Computed values

HSE predicts that rhombohedral HgCd3Se2Te2 (space group R3m) (-1% equibiaxial strain in (10-10)) has a computed band gap of 0.62 eV.
GGA-PBEsol gives tetragonal Zr3As (space group I-4) a near-Fermi-level density of states (DOS, window half-width ≈ 0.4 eV) of 0.854 states/eV per atom.
PET-OMAD-S (machine-learned potential) gives monoclinic IrPt2PdSi4 (space group Pm) (-2.4% uniaxial deformation along [001]) a cell volume per atom of 14.5 Å3/atom.
r²SCAN gives orthorhombic MoAs2 (molybdenum diarsenide) (space group Cmc21) (at a pressure of 3 GPa) a cell volume per atom of 16.8 Å3/atom. Experimentally, MoAs2 (C2) at ambient pressure has a volume of 16.77 Å³/atom (diffraction).
GGA-PBEsol gives orthorhombic Co3Pb (space group Cmcm) a longitudinal sound velocity v_l (polycrystalline) of 3.901 km s⁻¹, a polycrystalline shear wave velocity of 1.630 km s⁻¹ and a θ_D from the mean sound velocity of 230.8 K.
HSE gives monoclinic AlBNP (space group C2/m) (at a pressure of 15 GPa) an electron band mass of 0.46 mₑ.
PET-OMAD-S (machine-learned potential) predicts that orthorhombic Ti6AlSn (space group Pmm2) has a bulk modulus of 113 GPa.
r²SCAN predicts that trigonal Ni2Ag2In5Bi (space group P3m1) has a unit cell dimension a of 4.536 Å, a lattice constant c of 11.87 Å, a volumetric mass density of 8.759 g/cm3 and an average nearest-neighbor distance of 2.764 Å.
r²SCAN predicts that FeTlO3 (space group R-3) has a highest spin moment of any atom of 2.416 Bohr magnetons.
HSE06+D3 predicts that monoclinic P2TeO8 (space group C2/m) has a computed band gap of 3.48 eV.
GGA-PBEsol gives cubic FeNi3S4 (space group P-43m) a net magnetization of 0.06 Bohr magnetons per atom.
GGA-PBEsol gives L21 FeNi2Ga (AFM ↑↑↓↓) (remark: doubtful) a near-Fermi-level density of states (DOS, window half-width ≈ 0.4 eV) of 1.058 states/eV per atom and an energy relative to the FM-initialized state of 80.17 meV per Fe atom.
Stillinger-Weber (force field) gives monoclinic Cd2HgZnS4 (space group Pm) a cell volume per atom of 23.6 Å3/atom.
GGA-PBEsol predicts that rhombohedral Eu3SnZnTe5 (space group R3m) (ε_biax = +3% in the (0001) plane, all other strains zero) has a computed band gap of 0.00 eV.
r²SCAN predicts that rhombohedral InSc2Al4N7 (space group R3m) (+2% equibiaxial strain in (0001)) has a unit cell dimension a of 3.307 Å, a lattice constant c of 56.06 Å, a volumetric mass density of 3.853 g/cm3, an average nearest-neighbor distance of 1.951 Å, a minimum distance from Sc to its nearest neighbors of 2.063 Å and a maximum first-shell bond length around scandium of 2.136 Å.
WC predicts that BiNiO3 (space group Imma) has a net magnetization of 0.10 Bohr magnetons per atom.
DFT-LDA predicts that RbMnCl3 (space group P4/mbm) (spins 120° spiral) has a computed band gap of 0.21 eV.
DFT-LDA predicts that trigonal RuRh3Co2 (space group P3m1) has a computed band gap of 0.00 eV.
SOGGA gives tetragonal Ge4SnO5 (space group I4) a hole eff. mass (directional harmonic avg.) of 1.224 mₑ.
PET-MAD-S 1.6 (machine-learned potential) gives monoclinic In2GaP2As (space group Cm) a polycrystalline shear modulus in the Voigt-Reuss-Hill approximation of 34.69 GPa, a modulus of elasticity (Hill average) of 88.31 GPa, an isotropic Poisson ratio (VRH) of 0.273, an empirically estimated Vickers hardness of 5.238 GPa, a longitudinal sound velocity v_l (polycrystalline) of 4.759 km s⁻¹ and a polycrystalline shear wave velocity of 2.660 km s⁻¹.
r2SCAN+rVV10 gives AgCu7 (space group P-6m2) a computed band gap of 0.00 eV.
PET-OMAD-S (machine-learned potential) gives tetragonal NbRu5Al4 (space group P4/mmm) a min. optical phonon freq. at Γ (imag. as negative) of 75.41 cm-1.
GGA-PBEsol predicts that monoclinic GaAlBP3 (space group Cm) (constrained to the GaAlBAs3 lattice) has a hole eff. mass (directional harmonic avg.) of 0.240 mₑ, a polycrystalline shear modulus in the Voigt-Reuss-Hill approximation of 56.37 GPa, a modulus of elasticity (Hill average) of 127.3 GPa, an isotropic Poisson ratio (VRH) of 0.129 and a longitudinal sound velocity v_l (polycrystalline) of 6.795 km s⁻¹.
GGA-PBEsol predicts that Bi2TaNbO8 (space group P2/c) has an electron band mass of 0.48 mₑ.
PBEsol+D3(BJ) predicts that trigonal Ca2MgO3 (space group P-3m1) (remark: without LO-TO splitting) has a highest-frequency Γ mode without LO–TO splitting of 576 cm-1.
r²SCAN gives tetragonal Sc8TeS3 (space group I4mm) a ΔH_f of -1.19 eV/atom.
BEEF-vdW gives tetragonal Sc5AgSe8 (space group I-4) an electron band mass of 1.00 mₑ.
vdW-DF-cx predicts that tetragonal RuNi6Cu (space group P4/mmm) (remark: doubtful: it includes the strain energy of another functional's geometry) has a ΔH_f of 0.07 eV/atom.
MS-B86bl predicts that monoclinic BaTa2Se2S4 (space group Cm) (at a pressure of 1 GPa) has an electron band mass of 1.04 mₑ.
rSCAN predicts that Ga2B2As3Sb (space group P3m1) has a near-Fermi-level density of states (DOS, window half-width ≈ 0.2 eV) of 0.156 states/eV per atom.
HSE predicts that La2CuO4 (space group I4/mmm) (on the lattice of Gd2CuO4) has a near-Fermi-level density of states (DOS, window half-width ≈ 0.2 eV) of 0.079 states/eV per atom.
MACE-MPA-0 (machine-learned potential) predicts that rhombohedral Ag4CuCl5 (space group R3m) has an elastic stiffness coefficient c44 of 2.48 GPa, an isotropic Poisson ratio (VRH) of 0.450, a longitudinal sound velocity v_l (polycrystalline) of 2.885 km s⁻¹, a polycrystalline shear wave velocity of 0.872 km s⁻¹ and a θ_D from the mean sound velocity of 99.71 K.